Crystal  Space group  System  Method  Remark  Result  measured
GaSe  -  sheet, two monolayers stacked with a 180° twist, selenium over hollow sites  LDA  -  ionization energy 5.66 eV  -
tetragonal SnBa2GeO6  P4/mmm, #123  1/1 superlattice  MACE-MPA-0 (machine-learned potential)  -  bulk modulus 136 GPa  -
trigonal Ni2Co4FeMn  P3m1, #156  2/2 superlattice  PBEsol  -  density of states within about 0.4 eV of the Fermi level 1.228 states/eV per atom; spin polarisation near the Fermi level -21.48 %; largest spin moment on one atom 2.253 μB  -
cubic Ru2NbSc  Fm-3m, #225  -  SCAN  -  theoretical band gap 0.00 eV  -
WS2  -  sheet, 180°-twisted bilayer, S-on-W stacking  PBEsol  -  ionization energy 5.32 eV  -
ScInN2  I41/amd  -  SevenNet-0+D3(BJ) (machine-learned potential)  -  energy of formation -1.00 eV/atom  -
tetragonal Sn2Pb2Se2TeS  P4/mmm, #123  3/3 superlattice  PBEsol  -  energy of formation -0.41 eV/atom  -
PtS2  -  sheet  PBE  -  ionization energy 6.36 eV  -
MgSeO  R3m  -  PBEsol  -  volume 16.2 Å³/atom  -
orthorhombic SiSe2  -  -  rev-vdW-DF2  -  volume 27.6 Å³/atom  volume = 28.25 Å³/atom (diffraction)
hexagonal Au3Sc  P6_3/mmc, #194  -  rev-vdW-DF2  doubtful: it includes the strain energy of another functional's geometry  energy of formation -0.62 eV/atom  -
rhombohedral Ga2PSb  R3m, #160  -  PBE  -  energy of formation -0.21 eV/atom  -